DFT results

Compound & Symmetry & System & Theory & Remark & Result & lab value \\
\hline
monteponite (CdO) & - & -0.8% [001] uniaxial strain & DFT-PBEsol & without LO-TO splitting & highest-frequency Γ mode without LO–TO splitting 276 cm-1 & unstrained CdO (rocksalt, Fm-3m): highest zone-centre phonon 262 cm⁻¹ (infrared measurements) \\
rutile VO$_2$ & P4$_2$/mnm, #136 & - & SevenNet-l3i5 (machine-learned potential) & doubtful: it relaxed to a cell whose proportions differ from the given one's by over 8% & average volume per atom 10.3 Å^3/atom & volume 9.77 Å³/atom (diffraction) \\
orthorhombic TiMgO$_3$ & Cmc2$_1$, #36 & - & SCAN+rVV10 & - & calculated bandgap 2.92 eV & TiMgO3 (R-3): band gap 3.7 eV (298 K) \\
KAuICl & R3m & - & WC & - & E$_f$ -0.93 eV/atom & - \\